[r²SCAN + spin-orbit coupling] Tl₄Ba₃O₉ (R3, No. 146): valence spin splitting = 0.00 meV, valence spin splitting coefficient α = 0.06 eV Å, conduction spin splitting = 0.00 meV
[r2SCAN meta-GGA] YAlGe (Cmcm, No. 63): nearest neighbours (Al–Ge) = 2.71 Å, nearest neighbours (Y–Ge) = 2.95 Å
[r²SCAN+U] NiSbF₅ (P1̄, No. 2): volume = 14.0 Å³ per atom
[r²SCAN+U] SrFeO₂Br (C2/m, No. 12): largest spin moment within a sphere = 3.82 μB
[r2SCAN meta-GGA] ordered Hf₀.₅Ti₀.₅Ru (P4/mmm, No. 123): theoretical band gap with spin-orbit coupling = 0.00 eV
[HSE06 hybrid DFT] CsCeSiSe₄ (P2₁2₁2₁, No. 19): theoretical least direct gap = 3.17 eV
[r²SCAN+rVV10] Sr₂GaGeTe₅ (Cmc2₁, No. 36): electrons per atom (filled shells, Ga 4s) = 1.2, band centre from the Fermi level (filled shells, Ga 4s) = -6.93 eV, electrons per atom (filled shells, Ga 4p) = 1.9, electrons per atom (filled shells, Ge 4s) = 1.8, band centre from the Fermi level (filled shells, Ge 4s) = -7.46 eV, electrons per atom (filled shells, Ge 4p) = 2.2
[r2SCAN meta-GGA] NaLi2Nb3N6 (C2/m): hole mass (at 18° from [10−1]) = 3.8 m_e, hole mass (across that direction) = 0.33 m_e
[r²SCAN + spin-orbit coupling] CsAc2(IO6)(O2) (P2/m): valence spin splitting = 0.00 meV, valence spin splitting coefficient α = 0.00 eV Å, conduction spin splitting = 0.00 meV, conduction spin splitting coefficient α = 0.00 eV Å
[r2SCAN meta-GGA] ZrMnCu4 (F-43m): mean Bader basin volume (Zr) = 14.2 Å³, mean Bader basin volume (Mn) = 13.9 Å³, mean Bader basin volume (Cu) = 13.7 Å³
[GW (G0W0 from r²SCAN)] NdZnPO (R-3m) (remark: 4f levels left out): theoretical band gap = 2.17 eV
[r2SCAN meta-GGA] RuO₃ (ruthenium(VI) oxide) (P6₃22, No. 182), 99Ru Mössbauer resonance: isomer shift against Ru metal (Ru) = 0.27 mm/s, quadrupole coupling (Ru) = 0.04 mm/s, field gradient Vzz (Ru) = 0.58 ×10²¹ V/m², field gradient's asymmetry (Ru) = 0.00
[r2SCAN meta-GGA] MgSO3 (Pnma): energy above hull = 124 meV/atom, cohesive energy = 4.61 eV/atom, density = 2.72 g/cm³
[r²SCAN+U] Cu2MnO4 (I41/amd): volume = 11.4 Å³ per atom
[r²SCAN+rVV10] C₈H₁₈O₄S₄ (C2/c, No. 15): electron density of states mass = 11 m_e, effective density of conduction states at 300 K = 8.8e+20 per cm³, distance to the next conduction band = 0.00 eV, hole mass = 20 m_e, hole density of states mass = 14 m_e, effective density of valence states at 300 K = 1.4e+21 per cm³
[r²SCAN+rVV10] ZnSnSbP (I212121): nearest neighbours (Zn–P) = 2.40 Å, nearest neighbours (Sn–P) = 2.58 Å, nearest neighbours (Zn–Sb) = 2.61 Å
[r²SCAN+U] Li₃Ni₂SbO₆ (C2/m, No. 12): mean Bader charge (Li) = 0.91 e, mean Bader charge (Ni) = 1.28 e, mean Bader charge (Sb) = 2.99 e, mean Bader charge (O) = -1.38 e
[r2SCAN meta-GGA] Y2SnSi (Amm2): interband ε2 (3 eV) = 15, interband ε2 (5 eV) = 9.7
[r2SCAN meta-GGA] SrBiGaO₄ (Cmcm, No. 63): mean Bader basin volume (Sr) = 17.1 Å³, mean Bader basin volume (Bi) = 20.8 Å³, mean Bader basin volume (Ga) = 9.1 Å³, mean Bader basin volume (O) = 16.1 Å³
[r2SCAN meta-GGA] KGaF₄ (potassium tetrafluorogallate) (Cmcm, No. 63): volume = 14.7 Å³ per atom [measured: KGaF4 (Pnma): volume 14.56 Å³/atom (diffraction)]
[r²SCAN+U] CrAsO₄ (chromic arsenate) (Imma, No. 74): electrons per atom (filled shells, Cr 3d) = 4.0, band centre from the valence band top (filled shells, Cr 3d) = -2.21 eV, electrons per atom (filled shells, As 4s) = 0.5, band centre from the valence band top (filled shells, As 4s) = -9.27 eV, electrons per atom (filled shells, As 4p) = 1.2, band centre from the valence band top (filled shells, As 4p) = -5.47 eV
[r2SCAN meta-GGA] CaRuIrGe₂ (I4̄m2, No. 119): mean Bader basin volume (Ca) = 13.4 Å³, mean Bader basin volume (Ru) = 19.4 Å³, mean Bader basin volume (Ir) = 22.6 Å³, mean Bader basin volume (Ge) = 17.3 Å³
[r2SCAN meta-GGA] ScCu₄Ag (F4̄3m, No. 216): nearest neighbours (Cu–Cu) = 2.44 Å, nearest neighbours (Cu–Ag) = 2.87 Å, nearest neighbours (Sc–Cu) = 2.87 Å
[r2SCAN meta-GGA] SrLa₂Pd₄Ge₄ (Immm, No. 71): interband ε2 (3 eV) = 8.7, interband ε2 (5 eV) = 7.0
[r2SCAN meta-GGA] Cs₂WO₄ (caesium tungstate) (C2/m, No. 12): electron density of states mass = 0.52 m_e, effective density of conduction states at 300 K = 9.3e+18 per cm³, distance to the next conduction band = 0.27 eV, hole mass = 16 m_e, hole density of states mass = 16 m_e, effective density of valence states at 300 K = 1.6e+21 per cm³
[r²SCAN+rVV10] Mg3ZnPo4 (P-43m): volume = 35.0 Å³ per atom
[r2SCAN meta-GGA] Sr₂Mg₄Zn₃Al (P4̄m2, No. 115): states at the Fermi level = 0.56 per eV per atom
[r2SCAN meta-GGA] Zr13Pt2 (P-1): volume = 22.1 Å³ per atom
[r2SCAN meta-GGA] Cs₂TiP₄O₁₃ (P1̄, No. 2): energy of formation = -2.58 eV per atom
[r2SCAN meta-GGA] TiFePd₂ (P4/mmm, No. 123): absorption of a small sphere in water (400 to 700 nm) = 10 μm²/μm³, absorption of a small sphere in water (700 to 1350 nm) = 3.2 μm²/μm³
[r²SCAN+rVV10] YInSe₃ (R3m, No. 160): energy above hull = 27 meV/atom, cohesive energy = 4.42 eV/atom, density = 5.08 g/cm³
[r²SCAN+rVV10] AgSn2Te4 (R-3m): absorption of a small sphere in water (400 to 700 nm) = 11 μm²/μm³, absorption of a small sphere in water (700 to 1350 nm) = 7.0 μm²/μm³